Calculated properties

[DFT-r2SCAN] Ge1 Ni1 Si1 Zr2 [C2/m, no. 12]: mean atomic volume = 16.4 Å^3/atom
[DFT-r2SCAN] Ba1 Hf1 P2(11-20) slab [R-3m, no. 166], 5.8 Å thin film: average nearest-neighbour interatomic distance = 2.705 angstrom, film thickness (nucleus to nucleus) = 4.698 angstrom, shortest interatomic distance = 2.497 angstrom
[DD-RSH-CAM] O2 Si1 [C2, no. 5], Sb dopant on a Si site (Sb_{Si}) (site 4 of 4), doped with 5% antimony (remark: doubtful): computed max. energy gap near E_F = 5.716 eV; vs measured: undoped O2 Si1 (amorphous, fused silica): band gap = 8.9 eV
[rVV10] Mo3VSe7Te [Cm]: mean atomic volume = 21.7 Å^3/atom
[rigid-ion Morse (force field)] rhombohedral BaTiO3 [R3m, no. 160] (remark: doubtful): K_0 = 163 GPa; vs measured: bulk modulus = 124 GPa (rhombohedral perovskite, 175 K, high-pressure neutron powder diffraction)
[DFT-HSE06] Sc5O2 [C2/c]: average DOS within approximately ±0.4 eV of the Fermi level = 0.671 states/eV per atom
[DFT-HSE06] C6 Co1 Cs2 Li1 N6 [Fm-3m, no. 225], neutral vacant N site (Va_{N}), periodic cell with 32 atoms (remark: doubtful): computed max. energy gap near E_F = 2.106 eV
[DFT-PBEsol] Pt1 Si1 Ta1 [Pnma, no. 62]: heat of formation = -0.77 eV atom⁻¹